DFT results

1. Nb9IrSe20 in No. 2: r²SCAN+rVV10 cell volume per atom 22.1 Å3/atom
2. Cd2MgSeS2 in No. 9: r²SCAN+rVV10 cell volume per atom 25.2 Å3/atom
3. Ca5Pb3 in P63/mcm: DFT (r2SCAN) cell volume per atom 33.1 Å3/atom
4. Ni2VTe3 in P21/m: r²SCAN+rVV10 cell volume per atom 22.0 Å3/atom
5. ReTa4As4 in No. 87: DFT (r2SCAN) cell volume per atom 18.0 Å3/atom
6. Li4P2O7 in No. 2: DFT (r2SCAN) cell volume per atom 10.9 Å3/atom [experimental value: Li4P2O7 (P21/c): volume = 10.96 Å³/atom (diffraction)]
7. FeSi-type RhSi: DFT (r2SCAN) cell volume per atom 12.8 Å3/atom [experimental value: RhSi (P21/c): volume = 13.04 Å³/atom (diffraction)]
8. CrGaO3 in No. 11: r²SCAN+U+rVV10 cell volume per atom 11.3 Å3/atom